DFT results

When V5Si3 (I4/mcm) is measured, the volume is 13.21 Å³/atom (diffraction). DFT-PBE predicts that W5Si3-type pentavanadium trisilicide has a volume of 13 A^3/atom.
DFT-PBE gives FePBr8 in F-43m a formation enthalpy of -0.4 eV/atom.
DFT-HSE06 gives Pb2(C2O4)Cl2 in C2/m a computed minimum direct band gap of 4.31 eV.
DFT-HSE06 gives RaLu2O4 in Fd-3m a magnetic moment per atom of 0.0 μB per atom.
r²SCAN+rVV10 gives HfS2 (hafnium(IV) sulfide) in P6_3mc a computed difference between the minimum direct gap and the fundamental band gap of the freestanding monolayer of 0.77 eV, a monolayer ionization potential of 6.71 eV, a work function difference ΔΦ between the two faces of a free-standing layer of 0.00 eV, a computed ΔE_g (free-standing 1L − bulk) of 0.21 eV and a net sheet magnetisation of a free-standing layer of 0 μB per nm².
DFT-PBE gives LuNbO4 in P2/c a magnetic moment per atom of 0.0 μB per atom.
DFT-r2SCAN predicts that Ta3Co5B2 in P4/mbm has a volume of 12 A^3/atom.
DFT-PBE predicts that RbCu2TaSe4 in Ama2 has a magnetic moment per atom of 0.0 μB per atom.
BEEF-vdW predicts that Tl2CaO4 in Cmcm (compare: elements) has an energy of formation ΔE_f at the BEEF-vdW level of -1.324 eV/atom and a formation energy uncertainty from the BEEF-vdW ensemble of 0.225 eV/atom.
r²SCAN+rVV10 predicts that Mg4P2Te in R-3m has a formation enthalpy of -0.7 eV/atom.
DFT-PBE gives Sc3SnC in Pm-3m a volume of 19 A^3/atom.
r²SCAN+rVV10 gives CsCdAuO2 in Cmme a formation enthalpy of -1.0 eV/atom.
DFT-r2SCAN predicts that YbCrB4 in Cmmm has a volume of 10 A^3/atom.
r²SCANh gives Li5CuSe3 in I-4m2 a magnetic moment per atom of 0.0 μB per atom.
DFT-PBE gives TiAl9 in Cmmm a formation enthalpy of -0.1 eV/atom.
DFT-HSE06 predicts that TmScO3 in R32 (remark: 4f levels left out) has a computed minimum direct band gap of 6.38 eV.